Simulation summary

We ran r²SCAN on Mg2Rh3In in #65 (under uniaxial strain of -2.25% in the [100] direction) (remark: without LO-TO splitting) and found that its maximum zone-center phonon frequency (no LO-TO splitting) is 320 cm^-1.

We ran HSE on digallium trisulfide in #70 and found that its calculated lowest direct band-gap energy E_dir is 1.650 eV. In the lab, Ga2S3 (monoclinic, Cc) shows a band gap of 3.05 eV (single crystal, 300 K, thermoreflectance).

We ran B1WC on barium aluminum oxide in #182 (under uniaxial strain of +3% in the [0001] direction) and found that its calculated bandgap is 5.5 eV. As measured, unstrained BaAl2O4 (P63) has a band gap of 5.8 eV (approximate).

When Te4As3PI4 in P3m1 is calculated with LDA, the volume is 29 A^3/atom.

We ran BEEF-vdW on InSBr in Pmn21 (remark: without LO-TO splitting) and found that its maximum zone-center phonon frequency (no LO-TO splitting) is 293 cm^-1.

When In7P5Sb2 in R3m is calculated with PET-MAD-S 1.6 (machine-learned potential), the elastic tensor component C44 is 23.60 GPa, the VRH Poisson's ratio is 0.301, the Vickers hardness HV from an empirical formula is 3.934 GPa, the speed of sound (longitudinal, polycrystalline) is 4.252 km/s, the polycrystalline transverse sound velocity is 2.267 km/s and the θD from the mean sound velocity is 247.9 K.

We ran GGA-PBEsol on Sc3ZrN4 in #65 (same cell size and shape as Sc3TiN4) and found that its N(E) within ~0.2 eV of EF is 0.136 states/eV per atom.

We ran r²SCAN+rVV10 on Y2In2GaN5 in #166 and found that its calculated bandgap is 1.7 eV.

We ran r²SCAN+SOC on full-Heusler Co2FeSi (under uniaxial strain of -1.2% in the [001] direction) and found that its net magnetic moment μ is 1.5 Bohr magnetons per atom. Experimentally, unstrained Co2FeSi (Fm-3m) has a saturation moment per atom of 1.48 μB (1.8 K, SQUID magnetometry).

We ran GGA-PBEsol on BaSrCa2O2Te2 in #156 (+3.6% (0001) biaxial strain, out-of-plane dimension fixed) (remark: without LO-TO splitting) and found that its maximum zone-center phonon frequency (no LO-TO splitting) is 530 cm^-1.

When Mo2Ti3Mn in #166 (same cell size and shape as Ta2Ti3Mn) is calculated with HSEsol (remark: without LO-TO splitting), the maximum zone-center phonon frequency (no LO-TO splitting) is 398 cm^-1.

We ran GGA-PBEsol on Cu2TiS3 in C2/m (remark: doubtful: the gap is so narrow that the bands may be inverted) and found that its direction-averaged hole mass mh (harmonic mean) is 0.652 m_0.

When AgInSnTe3Se in P1 is calculated with HSE, the mean separation ⟨d⟩ between selenium and its 3 closest neighbors is 2.636 Å.

When Zn5S4Te in #156 (under uniaxial strain of -1% in the [1-100] direction) is calculated with HSE, the calculated lowest direct band-gap energy E_dir is 1.031 eV, the E(ε) − E(0) is 0.583 meV/atom and the σ (uniaxial, tension positive) is -0.861 GPa.

When CdZn3O4 in P-4m2 is calculated with evGW0@PBEsol, the calculated bandgap is 1.5 eV. As measured, CdZn3O4 (alloy, P63mc) has a band gap of 2.46 eV (film, near-band-edge luminescence).

When MoCo in #123 (under biaxial strain of +1% in the (001) plane) is calculated with TPSS, the volume is 13 A^3/atom.